r²SCAN run on AgBaTe₂ (P2₁/c, No. 14) finished: mean atomic volume = 32.5 Å³ per atom
r²SCAN run on W₂SrO₇ (P-1, No. 2), spin polarisation off finished: mean atomic volume = 14.0 Å³ per atom
r²SCAN run on AlMoYC (I4mm, No. 107) finished: mean atomic volume = 16.4 Å³ per atom
r²SCAN run on Au2TaF3 (P21/m) finished: mean atomic volume = 17.1 Å³ per atom
r²SCAN run on Li₄Si₃B₄F₂₈ (I-43m, No. 217) finished: mean atomic volume = 13.8 Å³ per atom
r²SCAN+rVV10 run on Cu₅TeS₄ (I4/mmm, No. 139) finished: mean atomic volume = 15.5 Å³ per atom
r²SCAN+U run on LiV2O5 (Pnma) finished: mean atomic volume = 11.6 Å³ per atom; vs measured: volume = 11.66 Å³/atom (diffraction)
r²SCAN+U run on AlInNi₂O₅ (C2/m, No. 12) finished: mean atomic volume = 10.5 Å³ per atom